Computed values

compound, space group, system, observed, functional, remark, result
inverse spinel Mg2O4Sn, "Imma, #74", -, -, r2SCAN, -, net spin moment 0.00 μB/atom
orthorhombic BeO2Zn, "Pna2_1, #33", "neutral V(O), O-rich", -, r2SCAN, -, E_f 5.29 eV
orthorhombic Pt3Si2, "Cmcm, #63", -, -, r2SCAN, -, volume 15.0 A^3/atom
trigonal AgNa2Sc3Se6, "P-31m, #162", -, -, DD-RSH-CAM with spin-orbit coupling, -, calculated energy gap 2.20 eV
orthorhombic Ga2Mn5Si (201), "Cmcm, #63", -, -, r2SCAN, -, E_vac − EF 4.04 eV
zinc-blende AlAs, "F-43m, #216", -, band gap = 2.16 eV (approximate), G0W0 with spin-orbit coupling, -, calculated energy gap 2.35 eV
orthorhombic In5La, "Immm, #71", -, -, r2SCAN, -, ρ 7.38 g/cm^3; signed distance to the hull of all other phases (positive above) 18 meV atom⁻¹; cohesive energy (E_coh) 3.04 eV atom⁻¹; Fermi-level density of states 0.44 per eV per atom
tetragonal NTiV2 (001), "P4/nmm, #129", -, -, r2SCAN, "on (001), O next to Ti, H to N", DFT-r2SCAN energy of side-by-side H2O dissociation products -0.42 eV
alpha-SSn, -, -, -, r²SCAN+rVV10, -, calculated minimum vertical gap of the isolated monolayer minus its band gap 0.07 eV; monolayer ionization potential 4.95 eV; vacuum potential step across an isolated monolayer 0.00 eV; calculated band gap increase from bulk to freestanding monolayer 0.89 eV; isolated-layer net areal moment density m/A 0 μB per nm²
rhombohedral Co17Zr2 (11-23), "R-3m, #166", -, -, r2SCAN, -, surface energy σ 2.43 J/m²
rhombohedral Al3CoO6, "R3, #146", O(i), -, r²SCAN+U, -, single-atom oxygen binding energy in the host -3.60 eV; excess volume of the cell with one added O atom over the pristine cell 7.9 Å3; M_tot(host cell + one O atom) − M_tot(host cell) 0.00 Bohr magnetons; abs(ΔV) for one added O atom 7.93 Å3
NbSi, Cmcm, -, -, r²SCAN+rVV10, -, ρ 6.58 g/cm^3; signed distance to the hull of all other phases (positive above) 43 meV atom⁻¹; cohesive energy (E_coh) 6.42 eV atom⁻¹; Fermi-level density of states 0.51 per eV per atom
orthorhombic As2Rb2Si, "Ibam, #72", -, -, r2SCAN, -, G-modulus 10 GPa; E-modulus 27 GPa
hexagonal AlN2Zr4 (0001), "P6_3/mmc, #194", -, -, r2SCAN, -, E_vac − EF 4.30 eV
CaCu5-type YFe5, P6/mmm, -, -, r2SCAN, -, E_form 0.01 eV atom⁻¹
orthorhombic OSn, "Pmn2_1, #31", -, -, r²SCAN+rVV10, -, energy per unit area required to peel a layer from the bulk 22.4 meV Å⁻²; exfoliation energy per unit area without the van der Waals term 7.9 meV Å⁻²
rhombohedral C2NbTi3, "R-3m, #166", single tellurium impurity atom, -, r2SCAN, -, ΔH_sol(Te on C site) 2.23 eV; solution energy of Te on the C site at saturation 4.00 eV; Te_C defect relaxation volume ΔV_rel 15.5 Å3
Ti24Al8C31F, P4/mmm, no spin, -, r2SCAN, -, E_form -0.66 eV atom⁻¹
Ba4CeMn3O12, R-3m, -, volume = 13.88 Å³/atom (diffraction), r²SCAN+U, -, volume 14.0 A^3/atom
triclinic Al16Cu15NaS8Se24, "P1, #1", -, -, B3LYP, -, net spin moment 0.00 μB/atom
tetragonal Mo3Nb4Ti, "P4mm, #99", -, -, r2SCAN, -, net spin moment 0.00 μB/atom
monoclinic N3SrW, "C2/c, #15", -, -, r²SCAN+rVV10, -, volume 16.0 A^3/atom
hexagonal MgSnZr6, "P-6m2, #187", single copper impurity atom, -, r2SCAN, -, solution energy of Cu 0.37 eV; solution energy of Cu at the solubility limit 0.76 eV; misfit volume of Cu -9.5 Å3; solution enthalpy difference (at saturation minus from the element) 0.38 eV
orthorhombic CuGa3Sr4, "Pmm2, #25", -, -, r2SCAN, -, volume 30.5 A^3/atom
orthorhombic GdIrMg2, "Cmcm, #63", -, -, r²SCAN+rVV10, -, G-modulus 35 GPa; E-modulus 90 GPa
tetragonal Ni6S2Si, "I-4m2, #119", neutral V(S), -, r2SCAN, -, net moment change per monovacancy (ΔM_vac) 1.85 Bohr magnetons
rhombohedral Ag2Ba2Te3, "R-3m, #166", -, -, r2SCAN, -, net spin moment 0.00 μB/atom
orthorhombic Ag2LiMg2 (010), "Cmcm, #63", -, -, r2SCAN, -, E_vac − EF 3.19 eV
cubic CdNi (111), "Fd-3m, #227", slab: large, -, RPBE, -, RPBE-calculated hydrogen adsorption energy ΔE_H* -0.17 eV; RPBE-calculated sulfur adsorption energy ΔE_S* -1.067 eV; difference in energy of adsorption (H minus S) at the GGA-RPBE level 0.89 eV
HfAu3, Pmmn, -, -, r2SCAN, -, E_form -0.52 eV atom⁻¹
SrSe2O5, P-1, (100) surface, -, r2SCAN, -, surface energy σ 0.36 J/m²
Sc3SbN2, P63/mmc, (10-10) surface, -, r²SCAN+rVV10, -, surface energy σ 1.43 J/m²